When filled skutterudite Os₄LaAs₁₂ (uniaxial ε_[111] = -2.4%, ε_⊥ = 0) is calculated with r2SCAN, the computed band gap is 0.00 eV. Experiment gives unstrained Os4LaAs12 (Im-3) a band gap of 0 eV (a metal, no gap).
We ran PBEsol+DMFT on NiFePt₂Co₆ (Amm2, no. 38) and found that its computed band gap is 0.00 eV.
We ran r2SCAN on Ag₃PSe₄ (P4̄3m, no. 215) and found that its computed band gap is 0.00 eV.
We ran HSE12s on P₃Cl₁₄Br (I4/m, no. 87) (-3% axial strain in the [110] direction) and found that its computed band gap is 2.85 eV.
We ran PBE0-1/3 on Cs4Mg2SnSi (Amm2) and found that its computed band gap is 1.61 eV.
When Sn₃S₅Te (P31m, no. 157) is calculated with HSE06+D3(BJ), the computed band gap is 1.67 eV.
We ran WC on Cd₂PdY₃ (P4/mmm, no. 123) and found that its computed band gap is 0.00 eV.
We ran HSE06 on beta-GeS2 (P21/c) and found that its computed band gap is 3.53 eV. Experimentally, GeS2 (phase not stated) has a band gap of 3.4 eV.
When MgC₂ (P4₂/mnm, no. 136) (ε_biax = -1.5% in the (100) plane) is calculated with r2SCAN, the computed band gap is 2.83 eV.
We ran r2SCAN on Sn₂Ge₂SSe₃ (I4/mmm, no. 139) (under an applied pressure of 1 GPa) and found that its computed band gap is 0.00 eV.
When Pt₃CoFe₄ (P4/mmm, no. 123) is calculated with HSE06, the computed band gap is 0.00 eV.
When Zn₂SnCdTe₄ (I4̄, no. 82) (ε_biax = +1.5% in the (001) plane) is calculated with HSE06, the computed band gap is 0.87 eV.
When Si₂C₃ (Imma, no. 74) (ε_biax = +1.6% in the (010) plane) is calculated with GFN1-xTB (tight binding), the computed band gap is 0.00 eV.
We ran DD-RSH-CAM on In4P3As (R3m) and found that its computed band gap is 1.01 eV.
We ran HSE06 on Ga₂In₃P₂As₃ (Imm2, no. 44) (ε_biax = -3.6% in the (010) plane) and found that its computed band gap is 1.01 eV.
We ran HSE06 on CuNi₂Sc₃ (P3̄m1, no. 164) and found that its computed band gap is 0.00 eV.
We ran HSE06+D3(BJ) on La2S2Te (R3m) and found that its computed band gap is 2.06 eV.
When Cd₆S₂SeTe₃ (C2/m, no. 12) is calculated with revTPSS, the computed band gap is 0.00 eV.
When Ruddlesden-Popper Ba2SnO4 (I4/mmm) is calculated with HSE06, the computed band gap is 4.43 eV.
When CH₃N₃O₂Se (P1̄, no. 2) (under an applied pressure of 4 GPa) is calculated with HSE06+D3(BJ), the computed band gap is 4.88 eV.
We ran HISS on Al₄CuNiCo₂ (Pmm2, no. 25) and found that its computed band gap is 0.00 eV.
When WV2C (Cmcm) (on the lattice of NbV2C) is calculated with r2SCAN, the computed band gap is 0.00 eV.
We ran PBEsol on Al₂Ag₂Co (R3m, no. 160) (spin-restricted) and found that its computed band gap is 0.00 eV.
When Cd4SSe2Te (P-4m2) (+1% uniaxial strain along [001]) is calculated with PBEsol, the computed band gap is 0.39 eV.
When Ga₂AlIn₅PAs₇ (Pm, no. 6) (ε_biax = -1.5% in the (100) plane) is calculated with evGW@r²SCAN, the computed band gap is 0.89 eV.
When SiO₂ (Ama2, no. 40) is calculated with r2SCAN, the computed band gap is 6.38 eV. When SiO2 (amorphous, fused silica) is measured, the band gap is 9.0 eV (298 K).
When Mg₃P₂O₈ (Cmce, no. 64) is calculated with B3PW91, the computed band gap is 7.38 eV.
When BiTaNa₂Se₆ (R3̄, no. 148) is calculated with HSE06, the computed band gap is 0.00 eV.
When V₂Mg₃S₈ (R3̄m, no. 166) is calculated with Hartree-Fock, the computed band gap is 7.01 eV.
When CdGa2SnAs4 (I-42m) is calculated with PBEsol, the computed band gap is 0.00 eV.
We ran HISS+SOC on Cd₂MgTe₃ (C2, no. 5) (under +1.5% shear between [100] and [010]) and found that its computed band gap is 1.70 eV.
When Pb₃Cu₃Se₅Te (P3m1, no. 156) is calculated with PBEsol, the computed band gap is 0.00 eV.